At the PBE0 level, Ca2ZrTiSi2O10 (P-1) shows a calculated direct gap E_g^dir of 5.89 eV, a calculated density of 3.73 g/cm^3 and a ΔE vs. competing phases of 10 meV atom⁻¹.
At the HSE06 level, CdZn4Te5 (I-4) shows a calculated direct gap E_g^dir of 2.00 eV, a calculated density of 5.57 g/cm^3 and a ΔE vs. competing phases of 5 meV atom⁻¹.
At the r2SCAN+rVV10 level, rock-salt rubidium iodide shows a calculated direct gap E_g^dir of 4.43 eV. In experiments on it, the band gap is 6.1 eV (rocksalt).
According to HSE06, LuSb3O6 (R-3) has a calculated direct gap E_g^dir of 3.79 eV and a calculated band-gap energy (incl. SOC) of 3.59 eV.
At the HSE06 level, GdAgTe2 (P-421m) shows a calculated direct gap E_g^dir of 1.55 eV and a calculated band-gap energy (incl. SOC) of 1.54 eV.
At the HSE06 level, MgNiGe2O6 (C2/c) shows a calculated direct gap E_g^dir of 3.97 eV and a calculated band-gap energy (incl. SOC) of 3.79 eV.
At the HSE06 level, calcite lutetium borate shows a calculated direct gap E_g^dir of 7.28 eV, a calculated density of 6.83 g/cm^3 and a ΔE vs. competing phases of 18 meV atom⁻¹. Measurements on LuBO3 (phase not stated) find a density of 6.9 g/cm³.
According to r2SCAN+U, MgScTi(PO4)3 (R3c) has a calculated direct gap E_g^dir of 3.11 eV.
According to HSE06, ZnInAlS4 (I-4) has a calculated direct gap E_g^dir of 3.33 eV.
According to HSE06, Cu2HgSiSeS3 (Cm) has a calculated direct gap E_g^dir of 1.42 eV and a calculated band-gap energy (incl. SOC) of 1.42 eV.
At the HSE06 level, LuBiS3 (R3c) shows a calculated direct gap E_g^dir of 2.69 eV, a calculated band-gap energy (incl. SOC) of 1.64 eV, a calculated density of 6.19 g/cm^3 and a ΔE vs. competing phases of 27 meV atom⁻¹.
According to HSE06, LiLa2RuO6 (P21/c) has a calculated direct gap E_g^dir of 2.64 eV and a calculated band-gap energy (incl. SOC) of 2.57 eV.
At the HSE06 level, As2S5 (arsenic pentasulfide) (Pccn) shows a calculated direct gap E_g^dir of 3.11 eV, a calculated band-gap energy (incl. SOC) of 3.10 eV, a calculated density of 2.02 g/cm^3 and a ΔE vs. competing phases of 44 meV atom⁻¹. When As2S5 (amorphous) is measured, the optical gap is 2.2 eV (optical absorption edge).
At the HSE06 level, BaMnTe2 (Pnma) shows a calculated direct gap E_g^dir of 2.17 eV.
According to r2SCANh, B1 yttrium nitride has a calculated direct gap E_g^dir of 1.56 eV, a calculated band-gap energy (incl. SOC) of 1.12 eV, a calculated density of 5.84 g/cm^3 and a ΔE vs. competing phases of -343 meV atom⁻¹. In the lab, it shows a smallest direct gap of 1.45 eV (powder, optical absorption edge), a band gap of 1.5 eV and a density of 5.87 g/cm³ (cubic).
At the r²SCAN level, sulfoapatite Ba10(PO4)6S shows a calculated direct gap E_g^dir of 3.45 eV.